| compound | symmetry | system | functional | remark | result | measured |
|---|---|---|---|---|---|---|
| fergusonite LaNbO4 | C2/c | (010) surface, 11.4 Å film | DFT (PBE) | doubtful: it includes the strain energy of another functional's geometry | surface energy γ 0.91 J/m² | - |
| orthorhombic MoW2Si6 | Fmmm | As-for-Si substitution (As_Si) (next to 1 Mo, 5 Si and 4 W), 1 in 18 | DFT (PBEsol) | - | DOS within ~0.4 eV of E_F 0.164 states/eV per atom | - |
| TaAl | Cmmm | (010) surface, 10.5 Å film | DFT (PBE) | - | DOS within ~0.2 eV of E_F 0.601 states/eV per atom | - |
| Sn3S2Se4 | Cm | - | r2SCAN meta-GGA | - | m_e* 0.31 m0 | - |
| orthorhombic Al4WTi | Amm2 | - | DFT (PBE) | - | length of lattice vector a 4.049 angstrom; cell length b 3.853 angstrom; unit cell dimension c 11.96 angstrom | - |
| trigonal Cd2Mg2Se3Te | P3m1 | (11-20) surface, 11.0 Å film | RPBE | doubtful: it includes the strain energy of another functional's geometry | surface energy γ 0.23 J/m² | - |
| Ba3Zr2HfO9 | P-3m1 | - | revPBE | - | theoretical widest gap in the density of states around E_F 3.228 eV; theoretical energy gap between occupied and unoccupied states 3.228 eV | - |
| trigonal CdMgSSe | P3m1 | (11-20) surface, 6.3 Å film | r2SCAN meta-GGA | - | conduction band minimum below the vacuum level 3.51 eV | - |
| monoclinic HgSnSe2 | Cm | 2D sheet, 4 layers | HSE06@PBE | - | ionization potential (IP) 5.78 eV | - |
| orthorhombic Pd3Pt2 | Immm | (110) surface, 9.1 Å film | EAM (force field) | - | surface energy γ 1.83 J/m² | - |
| orthorhombic ZnCd2MgS2O2 | Amm2 | neutral Cd vacancy (V_Cd), 32-atom cell | PW91 | - | M_tot per cell 2 Bohr magnetons; maximum local spin moment 0.355 Bohr magnetons | - |
| cubic cobalt monogermanide | - | - | DFT (PBE) | - | atomic volume 12.4 Å3/atom | - |
| Mo4Se5S3 | - | sheet | DFT (PBE) | - | theoretical bandgap 1.64 eV | - |
| rock-salt aluminium nitride | - | - | DFT (PBEsol) | - | theoretical bandgap 4.45 eV | AlN (2H wurtzite, P63mc): band gap 6.3 eV (direct) |
| orthorhombic Sn2CuAg5 | Pmm2 | neutral interstitial O atom (O_i), 32-atom cell, from the pure elements | SevenNet-l3i5 (machine-learned potential) | - | energy of formation -0.66 eV | - |
| orthorhombic ordered AlP0.75As0.25 | Amm2 | neutral antisite P on the As sublattice (P_As), under -1.2% of biaxial strain in the (001) plane, 32-atom cell | HSE06@PBE | - | theoretical widest gap in the density of states around E_F 1.968 eV; theoretical energy gap between occupied and unoccupied states 1.968 eV | - |
| trigonal NbW3S7Se | P3m1 | Sb-for-S substitution (Sb_S) (site 5 of 7), 14.3% Sb | r2SCAN+D3(BJ) | - | length of lattice vector a 3.222 angstrom; unit cell dimension c 25.53 angstrom; mean dopant–neighbour distance over the 3 closest atoms 2.893 angstrom; lattice volume change on a per-atom basis 2.920 % | - |
| TiZrCN | P4/mmm | - | DFT (PBEsol) | - | C13 112.0 GPa; C33 610.9 GPa; C44 173.3 GPa; ν_VRH 0.209; polycrystalline P-wave velocity 9.049 km s⁻¹; transverse sound velocity v_t of the polycrystalline aggregate 5.491 km s⁻¹ | TiZrCN (alloy, Fm-3m): Poisson's ratio 0.21 (sound velocity) |
| BaMgC2O6 | R-3m | (11-20) surface, 10.2 Å film | HSE06@PBE | - | theoretical bandgap 5.83 eV | - |
| orthorhombic titanium(III) oxybromide (TiOBr) | Pmmn | - | r2SCAN+rVV10 | - | DOS within ~0.4 eV of E_F 0.514 states/eV per atom | - |
| rock-salt baria | Fm-3m | (110) surface, 5.9 Å film | AM05 | - | conduction band minimum below the vacuum level 0.72 eV | BaO (Fm-3m): electron affinity 1 eV (single crystal, approximate value, optical) |
| orthorhombic ordered GeS0.5Se0.5 | Pmc21 | 2D sheet, 1 layer | r2SCAN meta-GGA | - | ionization potential (IP) 4.80 eV | GeS0.5Se0.5 (alloy, Pnma): ionisation energy 5.6 eV (XPS) |
| monoclinic NbTaO5 | Pm | Ru-for-Ta substitution (Ru_Ta), under +2.4% of biaxial strain in the (001) plane (on the ordered crystal's own axes), 1 in 4 | r2SCAN meta-GGA | doubtful | theoretical widest gap in the density of states around E_F 0.876 eV | - |
| MnSb2F12 | - | 2D sheet | HSE06 hybrid DFT | - | conduction band minimum below the vacuum level 5.50 eV | - |